VMoMnFeAl (space group R3m) by OFR2 -> calculated band gap 0.00 eV
TiV5Cr2 (space group I4/mmm) by DFT (LDA) -> calculated band gap 0.00 eV
Cu2CdGeSSe3 (space group Cm), (010) surface, 4.0 Å film by DFT-HSE06 -> calculated band gap 2.64 eV
tetragonal Zn5Pd4Hf (space group P4/mmm), (101) face, 9.1 Å thick film by DFT-PBEsol -> calculated band gap 0.00 eV
SnZrTe4, freestanding sheet by HSE12s -> calculated band gap 0.00 eV
monoclinic CdTlRbSe2 (space group C2/m), (010) face, 8.8 Å thick film by DFT-PBEsol -> calculated band gap 1.78 eV
NbV2W3Mo6 (space group Cmmm), (010) surface, 4.7 Å film by DFT-PBEsol -> calculated band gap 0.00 eV
monoclinic HgBa2O2Br2 (space group C2/m), (010) face, 10.6 Å thick film by DFT-HSE06 -> calculated band gap 4.31 eV
trigonal Bi2SrO6 (space group P-31m), (11-20) face, 5.6 Å thick film by HSE06@PBE -> calculated band gap 2.47 eV; vs measured: bulk Bi2SrO6 (P-31m): optical gap 2.0 eV (diffuse reflectance)
rhombohedral germanium phosphide (space group R3m), freestanding sheet, 1L nanosheet by HSE12 -> calculated band gap 2.44 eV; vs measured: bulk GeP (C2/m): band gap 0.9 eV
tetragonal SnBe2SiP4 (space group I-4), (100) face, 13.1 Å thick film by HISS -> calculated band gap 0.25 eV
triclinic NiSe5SF2 (space group P1) by BEEF-vdW -> calculated band gap 0.54 eV
tetragonal ordered MgSe0.5Te0.5 (space group P4/mmm), (110) face, 14.3 Å thick film by DFT-HSE06 -> calculated band gap 1.77 eV
tetragonal Co8Ru4W2NbTa (space group I4mm) by DFT-r2SCAN -> calculated band gap 0.00 eV
HfTaN2 (space group P-3m1), (10-10) surface, 7.7 Å film by DFT-HSE06 -> calculated band gap 0.00 eV
cubic Ti4MgO8 (space group F-43m), (001) face, 12.6 Å thick film by BEEF-vdW -> calculated band gap 0.00 eV